Simulation summary

r²SCAN run on ordered Mg0.5Zn0.5O (space group P-3m1), -0.5% uniaxial strain along [0001] finished: mean lateral strain ε_lat = 0.119 %
r²SCAN run on Al3 Pt1 (space group P21/m) finished: room-temperature resistivity = 17.6 uOhm cm
PBEsol+D3(BJ) run on Ag2 Ge1 Hg1 Se2 Te2 (space group C2) (remark: doubtful: it includes the strain energy of another functional's geometry) finished: ΔHf = -0.02 eV per atom
GGA-PBEsol run on Sr2NiO3 (space group Immm) finished: polycrystalline longitudinal elastic wave velocity vl = 6.037 km/s, polycrystalline transverse sound velocity = 3.471 km/s, ΘD (elastic) = 478.5 K
PBEsol0 run on CrAlS3 (space group Cmc21), on the lattice of CrAlSe3 finished: calculated band gap = 2.52 eV
LAK run on Ca1 Sb2 V1 (space group R3m) finished: magnetization M = 0.45 μB/atom
r²SCAN run on Au1 Bi1 O1 Te1 (space group Cmme), at 4.5 GPa finished: calculated smallest direct gap = 0.277 eV
GGA-PBEsol run on Au1 Ir1 V1 W1 (space group Pmmm) finished: mean density of states in a window of roughly ±0.2 eV centred on EF = 0.688 states/eV per atom, ⟨vF⟩ = 3.876 10⁵ m/s, Voigt–Reuss–Hill shear modulus = 145.8 GPa, Hill-averaged Young's modulus = 374.0 GPa, isotropically averaged Drude plasma energy = 5.209 eV, ρ0λ averaged over transport directions = 9.871 10⁻¹⁶ Ω m²
r²SCAN run on Ru1 Si2 Zr1 (space group R-3m), on the lattice of ZrCoSi2 finished: frequency of the lowest Γ-point optical mode (negative values denote imaginary frequencies) = 190.7 cm^-1
GW (G₀W₀@r2SCAN) run on Bi2 Ca1 Hf1 O6 (space group R3), -2.4% biaxial strain in the (0001) plane finished: calculated smallest direct gap = 4.491 eV
HSE run on Ag1 Cd2 In1 S4 (space group I-42m), at 3 GPa finished: volume strain εV = -4.565 %
rSCAN run on In2 Pd2 Sn1 (space group P-3m1) finished: calculated band gap = 0.00 eV
HSE run on Cu4O3 (space group I41/amd) (remark: doubtful) finished: calculated band gap = 1.82 eV [experiment: Cu4O3 (I41/amd): optical gap = 1.37 eV (the onset of strong absorption, above a weaker tail, at room temperature, by optical absorption, on a film)]
r²SCAN run on ordered Mg0.5Cd0.25Zn0.25O (space group P3m1) finished: a-axis lattice constant = 3.320 Å, unit cell dimension c = 10.78 Å, calculated density = 4.687 g/cm^3, average nearest-neighbour interatomic distance = 1.989 Å
r²SCAN run on In1 S1 Se1 Ti1 (space group R3m), on the lattice of ZrInSeS finished: mean density of states in a window of roughly ±0.2 eV centred on EF = 0.792 states/eV per atom, ⟨vF⟩ = 2.843 10⁵ m/s, isotropically averaged Drude plasma energy = 2.978 eV, basal-plane Drude plasma energy ħω_p = 3.534 eV, Drude plasma energy ħω_p along the c axis = 1.277 eV, ρ0λ averaged over transport directions = 19.22 10⁻¹⁶ Ω m²
HISS run on Ag1 Ca1 Mg1 Si2 (space group I-4m2), on the lattice of CaAgZnSi2 (remark: without LO-TO splitting) finished: highest-frequency Γ mode without LO–TO splitting = 536 cm^-1
r²SCAN run on Ga2Al5As2Sb5 (space group R3m) finished: ΔHf = -0.32 eV per atom
GGA-PBEsol run on Cd2SnSiAs4 (space group I-4) (remark: without LO-TO splitting) finished: highest-frequency Γ mode without LO–TO splitting = 367 cm^-1
r²SCAN run on Mo1 P1 (space group Cmcm) finished: calculated density = 7.526 g/cm^3, average nearest-neighbour interatomic distance = 2.394 Å, a-axis lattice constant = 3.148 Å, unit-cell edge length b = 8.493 Å, unit cell dimension c = 4.191 Å, average of the 7 shortest interatomic distances from the Mo site = 2.542 Å [experiment: Mo1 P1 (hexagonal, P-6m2): density = 7.34 g/cm³ (298 K)]
r²SCAN run on cubic CsCdCl3 (space group Pm-3m) finished: cell volume per atom = 29.0 Å3/atom [experiment: volume = 28.12 Å³/atom (diffraction)]
GGA-PBEsol run on B3 AlAs, +1.5% biaxial strain in the (110) plane (remark: without LO-TO splitting) finished: highest-frequency Γ mode without LO–TO splitting = 348 cm^-1 [experiment: unstrained AlAs (zinc blende, F-43m): highest zone-centre phonon = 363 cm⁻¹ (Raman)]
DFT-LDA run on C3 Ge1 Si4 (space group P-43m), +3% biaxial strain in the (001) plane (remark: doubtful: the k-mesh, or the interpolation on it, may be too coarse) finished: mean density of states in a window of roughly ±0.2 eV centred on EF = 0.133 states/eV per atom
r²SCAN run on La1 Pb2 Pd1 Si1 (space group I4mm) (remark: without LO-TO splitting) finished: highest-frequency Γ mode without LO–TO splitting = 355 cm^-1
HSE run on Au1 Ga1 Mg2 Pt1 (space group C2/c) finished: calculated band gap = 0.00 eV
DSH run on Ga2Al3As3Sb2 (space group Imm2), -1.5% biaxial strain in the (001) plane finished: calculated band gap = 1.52 eV
r2SCAN+D3(BJ) run on Ag1 Au1 Ge1 Te4 Zn1 (space group I-4) (remark: doubtful: it includes the strain energy of another functional's geometry) finished: ΔHf = -0.16 eV per atom
GGA-PBEsol run on Al1 Ga1 Ni1 Zn1 (space group P4mm) finished: ρλ figure of merit for c-axis transport = 15.27 10⁻¹⁶ Ω m²
GGA-PBEsol run on La2 Zn1 (space group Cmcm), on the lattice of MgLa2 (remark: without LO-TO splitting) finished: highest-frequency Γ mode without LO–TO splitting = 116 cm^-1
r2SCAN+rVV10 run on Nb3RuMo4 (space group P4/mmm) finished: mean density of states in a window of roughly ±0.2 eV centred on EF = 0.901 states/eV per atom
r²SCAN run on Ir1 Mn1 Ni1 Ta1 (space group Pmmm) finished: frequency of the lowest Γ-point optical mode (negative values denote imaginary frequencies) = 136.5 cm^-1
GGA-PBEsol run on Ga1 In2 Sb3 (space group Imm2) finished: ΘD (elastic) = 210.4 K
HSE run on Ca1 Mg1 O2 (space group R-3m), on the lattice of MgCdO2 finished: calculated smallest direct gap = 6.267 eV